Calculated properties

PET-OMat-S (machine-learned potential) run on MoFeSn (space group P6_3/mmc, no. 194), -3% biaxial strain in the (0001) plane finished: energy relative to the unstrained cell = 29.08 meV/atom, mean in-plane stress, positive in tension = -10.18 GPa
rev-vdW-DF2 run on iron monotelluride (space group Fm-3m, no. 225) (remark: not the ground state) finished: volume = 20 Å³ per atom; vs lab value: FeTe (P63/mmc): volume = 17.67 Å³/atom (diffraction)